Computed values

Compound  Space group  Case  Theory  Result  experimental value
cubic Ag  No. 225  -  GGA-PBE  DOS within ~0.2 eV of E_F 0.275 states/eV per atom; average v_F 13.92 10⁵ m/s  -
CSi9  I-4  -  GGA-PBE  lowest zone-centre optic mode frequency (negative when imaginary) 186.2 cm⁻¹  -
tetragonal strontium titanium hafnium oxide Sr3Ti2HfO9  No. 123  +0.75% biaxial strain in the (001) plane  GGA-PBE  theoretical direct band gap 2.098 eV  -
antiperovskite Ti3InC  No. 221  -  GGA-PBEsol  formation energy per atom -0.63 eV atom⁻¹  -
GeSe  -  2D sheet, +0.75% uniaxial strain along a shortest lattice vector  DFT-LDA  energy difference ΔE with respect to the unstrained lattice 0.310 meV atom⁻¹; 2D uniaxial stress σ (positive in tension) 0.326 N/m  -
CdI2-type MgI2  -  -  DFT-LDA  theoretical energy band gap 3.25 eV  -
chalcopyrite AgAlSe2  No. 122  at 1.5 GPa  HSE06@PBE  theoretical energy band gap 2.19 eV  AgAlSe2 (I-42d) at ambient pressure: band gap 2.55 eV
InScZnO4  R3m  -1.5% uniaxial strain along [1-100]  GGA-PBEsol  volume 12.6 Å3/atom  -
Ga5P2As3  I-4m2  -  GGA-PBE  unit-cell edge length a 3.995 Å; cell parameter along the c axis 28.23 Å; density ρ 4.682 g/cm3; mean NN distance 2.440 Å; shortest Ga–X distance (X in the first shell) 2.409 Å; longest center-to-vertex distance in the Ga coordination polyhedron 2.472 Å  -
monoclinic zirconium bromide ZrBr4  No. 13  -  GLLB-SC  theoretical direct band gap 4.744 eV  -
trigonal In3GaSe3S  No. 156  +0.75% biaxial strain in the (0001) plane  PBE+D3(BJ)  conduction-band effective mass 0.08 m_0  -
Li2TiO3  C2/c  -0.8% biaxial strain in the (001) plane  CHGNet 0.3.0 (machine-learned potential)  volume 8.8 Å3/atom  -
tetragonal gallium aluminum arsenide GaAl2As3  No. 119  +2% uniaxial strain along [001]  PBEsol+D3(BJ)  hole conductivity effective mass (directional harmonic mean) 0.185 m_0; energy difference ΔE with respect to the unstrained lattice 2.071 meV atom⁻¹; stress along the uniaxial loading direction (positive for tension) 1.520 GPa  -
HfSnGe2O8  Cmmm  -  HSE06 hybrid DFT  theoretical energy band gap 3.64 eV  -
orthorhombic Ti2HfCN2  No. 71  at 16 GPa  GGA-PBE  longest center-to-vertex distance in the Ti coordination polyhedron 2.175 Å; ΔV/V_0 -5.402 %  -
Bi3SbS3Te3  -  2D sheet, -2% biaxial strain in its plane  PBE+D3  theoretical energy band gap 0.94 eV  -
orthorhombic zirconium oxide ZrO2  No. 29  +1% biaxial strain in the (001) plane  rigid-ion Morse (force field)  energy difference ΔE with respect to the unstrained lattice 4.336 meV atom⁻¹; mean in-plane stress σ_∥ (positive = tensile) 6.008 GPa  -
orthorhombic MnSeO4  No. 63  spins alternating (001) planes  r2SCAN meta-GGA  total magnetic moment per atom 0.00 μ_B/atom  -
TiCoNiSi6  P3m1  -  GGA-PBE  formation energy per atom -0.38 eV atom⁻¹  -
PtCu2Al2  R3m  -  GGA-PBE  DOS within ~0.2 eV of E_F 0.394 states/eV per atom  -
Sr2H3I  P-3m1  +1% uniaxial strain along [1-100]  r2SCAN meta-GGA  hole conductivity effective mass (directional harmonic mean) 0.375 m_0  -
TaCrN2  P4/mmm  -  r2SCAN meta-GGA  total magnetic moment per atom 0.71 μ_B/atom  -
monoclinic Mg3CdHgSSe4  No. 6  +2.4% biaxial strain in the (001) plane, other dimensions held  HSE06@PBE  theoretical energy band gap 1.44 eV  -
rhombohedral manganese iron tantalum oxide Mn2FeTaO6  No. 146  -  PBE+U  formation energy per atom -2.42 eV atom⁻¹  -